r2SCAN+rVV10 predicts that beta-CdTeO3 (Pnma) has a volume of 14.7 Å³/atom. When it is measured, the volume is 14.95 Å³/atom (293 K, diffraction). HSE06+D3 predicts that xenotime YPO4 (I41/amd) has a calculated band gap of 7.94 eV. Experimentally, it has an optical gap of 8.55 eV (powder, 7 K, exciton peak in VUV luminescence excitation spectrum). G0W0 from r2SCAN gives In(OH)₃ (R-3) (using the r²SCAN-relaxed structure) a calculated band gap of 5.63 eV. Measurements on In(OH)3 (Im-3) find a band gap of 5.15 eV. PBE0 predicts that Hf₃Ge₂ (P4/mbm) has a formation energy of -0.78 eV/atom. HSE06, corrected for spin-orbit coupling gives TlTaS3 (Pnma) a calculated least direct gap of 1.24 eV. Experiment gives it a band gap of 0.78 eV (chain structure of edge-sharing double octahedra, powder, optical measurement). r2SCAN0 gives Cs5P5Se12 (P-4) a calculated least direct gap of 3.40 eV. Measurements on it find an optical gap of 2.17 eV (approximate, absorption edge). rVV10 gives half-Heusler TiNiSn (F-43m) a bulk modulus of 123 GPa. Experiment gives it a bulk modulus of 124.9 GPa. HSEsol predicts that InF3 (R-3c) has a calculated least direct gap of 6.37 eV. Measurements on it find a band gap of 8.2 eV. HSE06 gives Tl₃PS₄ (Pnma) a calculated least direct gap of 3.12 eV. In the lab, it shows a band gap of 2.2 eV (from P K emission and absorption edges, error 0.3 eV, X-ray emission and absorption). BEEF-vdW predicts that Nb₅Ga₃ (I4/mcm) has a lattice constant a of 10.373 Å and a lattice constant c of 5.089 Å. Measurements on Nb5Ga3 (I4/mcm) find a = 10.306, c = 5.07 Å (W5Si3 type). r2SCAN+rVV10 predicts that CeIn₃ (Pm-3m) has a volume of 25.4 Å³/atom. In the lab, CeIn3 (Pm-3m) shows a volume of 25.80 Å³/atom (diffraction). r²SCAN gives Sr(N₃)₂ (Fddd) a static dielectric constant of 6.2. Measurements on it find a static permittivity of 8.3. PBE+U gives wolframite NiWO₄ a highest phonon at Γ with LO-TO splitting of 867 cm⁻¹. r2SCANh predicts that KH₃Se₂O₆ (Pbcn) has a lattice constant a of 16.107 Å, a lattice constant b of 6.231 Å and a lattice constant c of 6.326 Å. BLYP gives orthorhombic FeSi₂ a longitudinal speed of sound of 7.90 km/s, a transverse speed of sound of 4.78 km/s and a Debye temperature of 668 K. When it is measured, the Debye temperature is 630 K (0 K, calorimetric, heat capacity). LDA gives xenotime ErPO₄ (remark: without LO-TO splitting) a highest zone-center phonon frequency of 1072 cm-1. Experiment gives it a highest zone-centre phonon of 1060 cm⁻¹ (single crystal, 295 K, polarised Raman scattering).